Simulation summary

formula & symmetry & system & method & result & experiment \\
\hline
hexagonal InN & - & Zn dopant on an In site, 1/18 substitution & PBE & unit-cell parameter a 3.566 Å; length of lattice vector c 5.771 Å; average nearest-neighbor distance at the 4-coordinate dopant site 2.088 Å; change in cell volume per atom -1.242 % & - \\
B₂S₂Te & I4₁md & Sb dopant on a S site, 1/12 substitution & PBE & unit-cell parameter a 6.296 Å; length of lattice vector c 8.911 Å; average nearest-neighbor distance at the 3-coordinate dopant site 2.318 Å; change in cell volume per atom 3.398 % & - \\
ordered Sr₀.₅Ca₀.₅Mg₂ & P6₃mc & Cd dopant on a Mg site (site 2 of 2), doped with 12.5% cadmium & PBEsol & unit-cell parameter a 6.268 Å; length of lattice vector c 9.967 Å; average nearest-neighbor distance at the 6-coordinate dopant site 3.046 Å; change in cell volume per atom -2.564 % & - \\
Ta3N5 & Cmcm & - & PBEsol & unit-cell parameter a 3.881 Å; b-axis lattice constant 10.21 Å; length of lattice vector c 10.23 Å; ρ_calc 10.03 g cm⁻³; nearest-neighbor distance averaged over all atoms 1.995 Å; shortest nearest-neighbor distance 1.950 Å & a = 3.893, b = 10.264, c = 10.264 Å (diffraction, on the paper's own axes), density 9.85 g/cm³ \\